DFT results

RbK5Cl6(010) surface in C2/m, monoclinic, 13.4 Å slab / HSE06@PBE / calculated smallest direct gap 5.658 eV
In2S3 in R-3m, rhombohedral / hybrid DFT (HSE06) / calculated smallest direct gap 1.871 eV [experiment: In2S3 (β, I41/amd): smallest direct gap = 2.03 eV (300 K, optical)]
ε-InSe, 2D sheet, 3 layers thick / HSE06@PBE / calculated smallest direct gap 1.381 eV [experiment: InSe (P-6m2): optical gap = 1.9 eV (film, 2 layers, 300 K, photoluminescence)]
ZrAsBr in P3m1, sheet, 5 layers / PBE+D3(BJ) (remark: doubtful: the gap is so narrow that the bands may be crossed or inverted) / calculated smallest direct gap 0.143 eV